We ran DFT-r2SCAN on triclinic Cd<sub>3</sub>Hg<sub>3</sub>S<sub>2</sub>Se<sub>4</sub> [P1, no. 1] and found that its highest zone-centre vibration of the computed cell is 269.2 cm⁻¹ and its energy of mixing from Cd3SSe2 and Hg3SSe2 in the Cc structure is 0.827 meV/atom.
We ran DFT-r2SCAN on cubic Sr<sub>6</sub>SnGeO<sub>2</sub> [Fm-3m, no. 225] and found that its highest zone-centre vibration of the computed cell is 344.7 cm⁻¹.
We ran rVV10 on InAlTeS2 [Cm] and found that its highest zone-centre vibration of the computed cell is 425.2 cm⁻¹.
When monoclinic ZnSF [C2, no. 5] is calculated with DFT-r2SCAN, the highest zone-centre vibration of the computed cell is 524.3 cm⁻¹.
We ran PET-MAD-S 1.6 (machine-learned potential) on orthorhombic Ca<sub>2</sub>Y<sub>2</sub>AgAuTe<sub>6</sub> [Amm2, no. 38] and found that its highest zone-centre vibration of the computed cell is 179.4 cm⁻¹ and its energy of mixing from CaYAgTe3 and CaYAuTe3 in the Cmcm structure is -1.029 meV/atom.
We ran DFT-r2SCAN on monoclinic BaRaPdO<sub>3</sub> [C2/c, no. 15] and found that its highest zone-centre vibration of the computed cell is 610.2 cm⁻¹.
We ran DFT-HSE06 on monoclinic GaIn<sub>2</sub>BP<sub>4</sub> [Pm, no. 6] and found that its highest zone-centre vibration of the computed cell is 673.8 cm⁻¹.
We ran DFT-r2SCAN on HfTiN2S [I4mm] and found that its highest zone-centre vibration of the computed cell is 842.3 cm⁻¹.
We ran PET-MAD-S 1.6 (machine-learned potential) on monoclinic Tl<sub>2</sub>AsPF<sub>8</sub> [C2, no. 5] and found that its highest zone-centre vibration of the computed cell is 757.7 cm⁻¹.
When rhombohedral LiScSnPbO<sub>6</sub> [R3, no. 146] is calculated with DFT-r2SCAN, the highest zone-centre vibration of the computed cell is 638.3 cm⁻¹ and the energy of mixing from LiScPb2O6 and LiScSn2O6 in the R3 structure is 4.314 meV/atom.
When tetragonal BeSe (beryllium selenide) [P4<sub>2</sub>/mnm, no. 136] is calculated with DFT-r2SCAN, the highest zone-centre vibration of the computed cell is 566.2 cm⁻¹.
When monoclinic In<sub>2</sub>GaAlP<sub>4</sub> [Cm, no. 8] is calculated with GFN1-xTB (tight binding), the highest zone-centre vibration of the computed cell is 401.0 cm⁻¹.
We ran DFT-PBEsol on cubic BeCd<sub>3</sub>Te<sub>4</sub> [P-43m, no. 215] and found that its highest zone-centre vibration of the computed cell is 403.1 cm⁻¹.
We ran DFT-r2SCAN on monoclinic YInO<sub>3</sub> (yttrium indate) [Cm, no. 8] and found that its highest zone-centre vibration of the computed cell is 633.2 cm⁻¹ and its energy of mixing from Y2O3 and In2O3 in the C2/m structure is 14.25 meV/atom.
We ran DFT-HSE06 on rhombohedral Sr<sub>2</sub>Rh<sub>3</sub>Mg [R-3m, no. 166] and found that its highest zone-centre vibration of the computed cell is 298.2 cm⁻¹.
We ran DFT-HSE06 on Ba2SeS [P4/mmm] and found that its highest zone-centre vibration of the computed cell is 177.0 cm⁻¹.
When triclinic MnCr<sub>2</sub>S<sub>4</sub> (manganese thiochromite) [P-1, no. 2] (on the lattice of MnCr2Se4) is calculated with DFT-PBEsol, the highest zone-centre vibration of the computed cell is 314.1 cm⁻¹ and the largest spin moment on one atom is 4.160 μB. Experimentally, unstrained MnCr2S4 (Fd-3m) has an ordered moment of 4.7 μB (for Mn, at 4.2 K, by neutron diffraction).
When monoclinic Ge<sub>2</sub>SeS [Cm, no. 8] is calculated with r2SCAN+rVV10, the highest zone-centre vibration of the computed cell is 313.4 cm⁻¹ and the energy of mixing from GeSe and GeS in the R-3m structure is 1.718 meV/atom.
We ran DFT-HSE06 on MnO [Cmc21] (-3% biaxial strain in the (001) plane) and found that its highest zone-centre vibration of the computed cell is 534.5 cm⁻¹, its largest spin moment on one atom is 4.179 μB, its energy relative to the unstrained cell is 11.06 meV/atom and its mean in-plane stress, positive in tension is -4.548 GPa. Experimentally, unstrained MnO (Fm-3m) has an ordered moment of 4.79 μB (for Mn).
When MgAl2O4 spinel [Fd-3m] is calculated with DFT-r2SCAN, the highest zone-centre vibration of the computed cell is 769.6 cm⁻¹.
We ran HSEsol on NiPtF6 [R-3] and found that its highest zone-centre vibration of the computed cell is 655.9 cm⁻¹ and its largest spin moment on one atom is 1.787 μB.
When hexagonal Cs<sub>3</sub>BS<sub>3</sub> [P6<sub>3</sub>/m, no. 176] is calculated with DFT-PBEsol, the highest zone-centre vibration of the computed cell is 803.3 cm⁻¹ and the hole mass (harmonic mean over directions) is 2.330 m_e.
When Ca2SnSe2S2 [Pbam] is calculated with DFT-r2SCAN, the highest zone-centre vibration of the computed cell is 299.3 cm⁻¹ and the energy of mixing from Ca2SnS4 and Ca2SnSe4 in the Pbam structure is -25.36 meV/atom.
When PbS2 [Pnnm] is calculated with DFT-r2SCAN, the highest zone-centre vibration of the computed cell is 491.7 cm⁻¹.
We ran r2SCAN+D3(BJ)-ATM on orthorhombic Rb<sub>2</sub>Li<sub>2</sub>MgZnSe<sub>4</sub> [C222, no. 21] and found that its highest zone-centre vibration of the computed cell is 431.5 cm⁻¹ and its energy of mixing from RbLiZnSe2 and RbLiMgSe2 in the I-4m2 structure is 3.379 meV/atom.
We ran rVV10 on orthorhombic IF (iodine(I) fluoride) [Cmcm, no. 63] and found that its highest zone-centre vibration of the computed cell is 413.9 cm⁻¹.
When BaSr2NiO4 [C2/c] is calculated with DFT-r2SCAN, the highest zone-centre vibration of the computed cell is 632.5 cm⁻¹, the largest spin moment on one atom is 1.371 μB and the energy of mixing from Ba3NiO4 and Sr3NiO4 in the R-3c structure is 19.43 meV/atom.
We ran DFT-PBEsol on InFeF6 [P-1] (-1.5% uniaxial strain along [11-20], other dimensions held) and found that its highest zone-centre vibration of the computed cell is 592.2 cm⁻¹, its largest spin moment on one atom is 4.037 μB, its energy relative to the unstrained cell is 0.449 meV/atom and its uniaxial stress, positive in tension is -0.708 GPa.
We ran DFT-r2SCAN on CsRb3N6I2 [P4] and found that its highest zone-centre vibration of the computed cell is 2103 cm⁻¹ and its energy of mixing from Rb2N3I and Cs2N3I in the P4/mbm structure is 3.362 meV/atom.
We ran HSEsol on rhombohedral nickel(III) fluoride [R-3c, no. 167] (remark: doubtful: the cell's symmetry or starting geometry may have kept it from a lower structure) and found that its highest zone-centre vibration of the computed cell is 797.8 cm⁻¹.
We ran DFT-HSE06 on rhombohedral LuOF (lutetium oxide fluoride) [R-3m, no. 166] and found that its highest zone-centre vibration of the computed cell is 585.2 cm⁻¹.
We ran DFT-PBEsol on cubic Cu<sub>6</sub>AsN [Fm-3m, no. 225] and found that its highest zone-centre vibration of the computed cell is 632.2 cm⁻¹.